DFT results

CaNi2Al3 [P6/mmm, hexagonal] | r2SCAN meta-GGA | atomic volume 16.1 Å3/atom
T2-MgAl2C2 | r2SCAN meta-GGA | atomic volume 11.3 Å3/atom; vs experiment: volume 11.49 Å³/atom (298 K, diffraction)